First-principles data

According to DFT-r2SCAN, a Hf-for-Co substitution (Hf_Co) in L10 CoPt (P4/mmm) (1 in every 16 substituted) has a density of states within about 0.4 eV of the Fermi level of 0.757 states/eV per atom, a spin polarisation near the Fermi level of -61.23 %, a net spin moment of the cell of 36.01 μB and a largest spin moment on one atom of 2.235 μB. According to LAK, Ni6TiGe4 (P-6m2) has a density of states within about 0.4 eV of the Fermi level of 0.553 states/eV per atom. At the DFT-PBEsol level, a neutral Rh-on-Ca antisite (Rh_Ca) in Ca2RhZn3 (R-3m) (24-atom simulation cell, with respect to the elemental phases) shows a formation energy of 0.4 eV. At the DFT-HSE06 level, Nb11ReAl4 (P1) (middle dopant–dopant configuration) shows a density of states within about 0.4 eV of the Fermi level of 0.865 states/eV per atom. According to DFT-HSE06, the neutral Ir vacancy (V_Ir) in TiIr2Cu (P4/mmm) (32-atom simulation cell) has a density of states within about 0.4 eV of the Fermi level of 0.541 states/eV per atom. According to DFT-r2SCAN, Sr6IrRhC6P4N2 (Pm) has a mean distance from Ir to its 3 nearest neighbours of 1.862 Å and a mean distance from Rh to its 3 nearest neighbours of 1.898 Å. At the SevenNet-l3i5 (machine-learned potential) level, a neutral Ge-on-Se antisite (Ge_Se) (site 1 of 3) in La8GeSe7 (I4/mmm) (32-atom simulation cell, with respect to the elemental phases) shows a formation energy of 2.2 eV. At the DFT-PBEsol level, WPd6In (P4/mmm) shows a density of states within about 0.4 eV of the Fermi level of 0.643 states/eV per atom. According to r²SCAN-L, Ca3GaO (Pm-3m) has a density of states within about 0.4 eV of the Fermi level of 0.548 states/eV per atom. At the DFT-HSE06 level, the Pd2AsTe (010) surface (P2_1/c) (6.4 Å thick film) (remark: doubtful: it includes the strain energy of another functional's geometry) shows a surface energy of 0.6 J/m2. At the DFT-r2SCAN level, the neutral Al vacancy (V_Al) (8-fold site) in Ru2CoAl3 (P4/mmm) (24-atom simulation cell, with respect to the elemental phases) shows a formation energy of 4.7 eV. According to vdW-DF, CuNCO (P21/m) has a volume of 15 Å³/atom. According to DFT-r2SCAN, a neutral Ge-on-Cu antisite (next to 12 Cu) in Cu7Ge (Fm-3m) (32-atom cell) has a density of states within about 0.4 eV of the Fermi level of 0.293 states/eV per atom. At the DFT (LDA) level, the Cd3HgTe4 (11-20) surface (P3m1) (11.5 Å thick film) shows an electron affinity of 4.4 eV. At the DFT-r2SCAN level, K2MgSnTe4 (I-42m) shows a lattice constant a of 8.736 Å and a lattice constant c of 7.322 Å. According to HSEsol, the (10-10) surface of MgPdGa (P-62m) (21.3 Å film) (remark: doubtful: it includes the strain energy of another functional's geometry) has a surface energy of 1.2 J/m2. According to DFT-HSE06, a Pd-for-Cu substitution (Pd_Cu) in GeCu2O4 (Fddd) (1 in every 8 substituted) (remark: doubtful: it includes the strain energy of another functional's geometry) has a substitution energy of 0.8 eV. According to DFT-PBEsol, B4PAsSb2 (R3m) has a volume of 15 Å³/atom. According to WC, a neutral Ta vacancy in Li2TaO3 (C2/m) (36-atom cell, from the pure elements) (remark: doubtful: it includes the strain energy of another functional's geometry) has a formation energy of -0.4 eV. When Sr2TiO4 (I4/mmm) is measured, the volume is 13.58 Å³/atom (diffraction). At the DFT-PBEsol level, K2NiF4-type distrontium titanate shows a volume of 13 Å³/atom. According to r²SCAN+rVV10, a freestanding sheet of InAlCl6 (C2) (layer count 1) has a formation energy of -1.6 eV/atom. At the DFT-r2SCAN level, VCu3Ru5 (Imm2) (remark: doubtful: the cell and its end members may not have kept one structure) shows an energy of mixing from VRu8 and VCu8 in the I4/mmm structure of 14.76 meV/atom. According to MS-B86bl, NbV5W4 (P4/mmm) has a density of states within about 0.2 eV of the Fermi level of 0.998 states/eV per atom. According to DFT-PBEsol, In2Al2BAs5 (R3m) has a bulk modulus of 69 GPa. According to DFT-r2SCAN, Hf4Mn3Ir (Pmmm) has a formation energy of -0.3 eV/atom. At the DFT-HSE06 level, the In2ZrCl6 (001) surface (C2/m) (22.9 Å thick film) (remark: doubtful: the cell may not be fully relaxed) shows an electron affinity of 3.8 eV. At the DFT-PBEsol level, the SrMgGe (100) surface (Pnma) (15.5 Å thick film) shows a work function of 4.2 eV. At the DFT-r2SCAN level, Sn substituting for Ga (12-fold site) in AgGa6 (P4/mmm) (1 in 24) (remark: doubtful) shows a lattice constant c of 8.027 Å. According to DFT-HSE06, MgHgTe2 (I-42d) has a calculated widest gap near the Fermi level of 1.592 eV and a calculated gap between filled and empty levels of 1.592 eV. According to evGW0@PBEsol, K2InBiBr6 (R3) has a calculated widest gap near the Fermi level of 3.216 eV and a calculated gap between filled and empty levels of 3.216 eV. According to DFT-r2SCAN, the YTaIr2Sb2 (100) surface (Pmn2_1) (11.2 Å thick film) has a mean distance to the nearest neighbour of 2.623 Å, a distance between the film's outermost nuclei of 9.323 Å and a shortest distance between two atoms of 2.476 Å. According to DFT-r2SCAN, a Ca-for-La substitution (Ca_La) (site 2 of 2) in La6IrCoPt2 (R3) (1 in every 24 substituted) has a lattice constant a of 7.252 Å, a lattice constant c of 19.97 Å, a mean distance from the doped site to its 4 nearest neighbours of 2.971 Å and a change in volume per atom of -0.540 %.